{"formula": "Rb₂BiSe₆", "sg": "R-3", "xc": "r²SCAN+rVV10", "computed band gap [eV]": 0.00}
{"formula": "Ca₄MgRh₆Sb₆", "sg": "Im-3m", "xc": "PBEsol, at 300 K with vibrations", "atomic volume at 300 K with phonon contributions (PBEsol) [A^3/atom]": 20.50}
{"formula": "Ba₄Te₃", "sg": "I-43d", "xc": "r²SCAN+rVV10", "E_f [eV atom⁻¹]": -1.73}
{"formula": "NbSe4", "sg": "Pccm", "xc": "DFT-r2SCAN", "ρ_calc [g/cm3]": 4.47, "energy relative to competing phases [meV/atom]": 60, "cohesive energy (E_coh) [eV atom⁻¹]": 3.90, "N(E_F) [per eV per atom]": 0.23}
{"formula": "RaBaCu₄As₄", "sg": "Cmmm", "xc": "DFT-PBEsol", "E_f [eV atom⁻¹]": -0.50}
{"formula": "Pb2ZrTiO6", "sg": "R3", "xc": "DFT-HSE06", "computed minimum direct band gap [eV]": 4.31, "ρ_calc [g/cm3]": 5.66, "energy relative to competing phases [meV/atom]": 28}
{"formula": "LuAlB₂O₆", "sg": "C2/c", "xc": "PBE0", "V/N [A^3/atom]": 8.4}
{"formula": "bronze-phase TiO₂", "xc": "DFT-r2SCAN", "remark": "without LO-TO splitting", "top zone-centre optical mode [cm⁻¹]": 850, "experiment": "TiO2 (C2/m): highest zone-centre phonon 857 cm⁻¹ (nanostructure, Raman spectroscopy)"}